Calculated properties

In the lab, AgMgSb (I-4c2) shows a volume of 22.27 Å³/atom (diffraction). Calculations on β-AgMgSb in P4/nmm with DFT-LDA yield a volume per atom of 21 A^3/atom.

With GGA-PBEsol, we obtain for SiWO₅ in I4mm (P = 15 GPa) (remark: doubtful) a shortest Si nearest-neighbour distance of 1.649 Å.

With SevenNet-0 (machine-learned potential), we obtain for TiRuO₄ in P-42₁m (under uniaxial strain of -0.5% in the [001] direction) (remark: without LO-TO splitting) a highest Γ-point phonon frequency of 702 1/cm.

Calculations on CoNiCu in P3m1 (biaxially strained by +1.5% in the (10-10) plane) with DFT-LDA yield a volume per atom of 10 A^3/atom.

In the lab, MgAg (Pm-3m) shows a formation enthalpy of -37 kJ/mol. With PW91, we obtain for MgAg in Cmcm (remark: doubtful: it includes the strain energy of another functional's geometry) a formation energy per atom of -0.2 eV per atom.

Calculations on ZrAu2 in I4/mmm with GGA-PBEsol yield a lowest q = 0 optical phonon frequency ν_opt (minus sign if imaginary) of 106.2 1/cm.

With GGA-PBE, we obtain for ZrTaSi4 in F222 a volume per atom of 16 A^3/atom.

Calculations on BaAl2TiO6 in P4/mmm with MACE-MPA-0 (machine-learned potential) yield an elastic modulus C44 of 64.63 GPa, an isotropic Poisson ratio (VRH) of 0.295, a polycrystalline longitudinal sound velocity of 7.311 km/s, a speed of sound (shear waves, polycrystal) of 3.940 km/s and a θD from elastic constants of 595.1 K.

Calculations on ordered AlTe₀.₂₅Se₀.₂₅S₀.₅ in P3m1 with PET-OMAD-S+D3(BJ) (machine-learned potential) (remark: without LO-TO splitting) yield a highest Γ-point phonon frequency of 469 1/cm.

With PW91, we obtain for WC-type TaN a N(EF) of 0.032 states/eV per atom.

With HSE, we obtain for Pb₃BPO₃ in P6₃/mmc a theoretical band-gap energy of 0.0 eV.

Calculations on B₄N₃Sb in P-6m2 with PBE+D3(BJ) yield a formation energy per atom of 1.2 eV per atom.

With r²SCAN, we obtain for LiZr2S4 in C2/m a shortest S nearest-neighbour distance of 2.559 Å and a longest S bond length in the first coordination shell of 2.645 Å.

Calculations on Al4NP2As in R3m with GFN1-xTB (tight binding) yield a Voigt–Reuss–Hill shear modulus of 31.53 GPa, a Young's modulus E in the Hill approximation of 82.45 GPa, an elastic modulus C11 of 122.2 GPa, an elastic modulus C12 of 51.63 GPa, an elastic modulus C13 of 40.43 GPa and an elastic modulus C33 of 132.5 GPa.

With GGA-PBEsol, we obtain for monoclinic HfO₂ in P2₁/c a ⟨dNN⟩ (Hf site, 7-fold coordination) of 2.131 Å.

With GGA-PBEsol, we obtain for ordered In₀.₅Ga₀.₅P in Pmn2₁ (under uniaxial strain of -2% in the [100] direction) a hole effective mass (harmonic mean over directions) of 0.180 m_e, an E_strained − E_unstrained of 3.207 meV per atom and a uniaxial stress σ (positive in tension) of -2.235 GPa.

Calculations on β-NaS in P6₃/mmc (P = 4 GPa) with optB88-vdW yield a conduction-band effective mass of 0.50 m_e.

Measurements on GeTe (R3m) find an optical gap of 0.8 eV (crystalline, approximate absorption edge, probably Burstein-shifted above the true gap). Calculations on alpha-GeTe in R3m with GGA-PBEsol yield a theoretical band-gap energy of 0.4 eV.

Calculations on InAl₂P₃ in P3m1 with GW (G0W0@LDA) yield a theoretical band-gap energy of 1.8 eV.

Calculations on In₆P₅As in C222 ((001) in-plane biaxial strain of -2.4%, no out-of-plane cell relaxation) with r²SCAN yield a lowest q = 0 optical phonon frequency ν_opt (minus sign if imaginary) of 55.84 1/cm.

With PET-OMAD-S (machine-learned potential), we obtain for ordered SnS₁.₂₅Se₀.₇₅ in Cm (remark: without LO-TO splitting) a highest Γ-point phonon frequency of 302 1/cm.

Calculations on ordered CdS₀.₂Se₀.₈ in R3m with Stillinger-Weber (force field) yield a Voigt–Reuss–Hill shear modulus of 33.00 GPa, a Young's modulus E in the Hill approximation of 82.52 GPa, an elastic modulus C11 of 101.7 GPa, an elastic modulus C12 of 33.44 GPa, an elastic modulus C13 of 29.91 GPa and an elastic modulus C33 of 105.3 GPa.

Calculations on ordered Ta₀.₅Nb₀.₅Sb in Cc with GGA-PBEsol yield a total energy with respect to the Pc-ordered phase of 0.166 meV per atom.

With PW91, we obtain for LaBiSe₂Cl₂ in P4mm a conduction-band effective mass of 0.19 m_e.

With optB86b-vdW, we obtain for HfSSe in C2/m (under +2.4% shear between [010] and [100]) a theoretical band-gap energy of 0.3 eV.

With revPBE, we obtain for Cs₂AgSbCl₆ double perovskite in Fm-3m (biaxially strained by +3% in the (001) plane) a theoretical band-gap energy of 1.1 eV.

Calculations on LuYSc2O6 in Imm2 with r²SCAN yield a conduction-band effective mass of 0.63 m_e.

Experiment gives unstrained SiC (phase not stated) an electron mass of 0.6 m_e. With GGA-PBE, we obtain for 33R-SiC (uniaxial ε_[1-100] = +1%, ε⊥ = 0) (remark: doubtful: the k-points may have missed a band edge, or a crossing of bands) a conduction-band effective mass of 0.50 m_e.

Calculations on Lu2Pb2O7 in C2/m with HSE06@PBE yield a theoretical band-gap energy of 2.6 eV.

With r²SCAN, we obtain for ordered PbZr₀.₅Ti₀.₅O₃ in P4/mmm (initial structure: P4/mmm) (remark: doubtful) a conduction-band effective mass of 0.79 m_e.

With GGA-PBEsol, we obtain for TeMoO₆ in P2₁/m a ⟨dNN⟩ (Te site, 5-fold coordination) of 1.902 Å.

With DFT-LDA, we obtain for a 2D form of SnPbSSe (-0.75% equibiaxial in-plane strain) a conduction-band effective mass of 0.15 m_e.